- cubic palladium (Pd) (Fm-3m): HSE06 V/N 14.9 Å^3/atom [experimental value: volume 14.71 Å³/atom (diffraction)]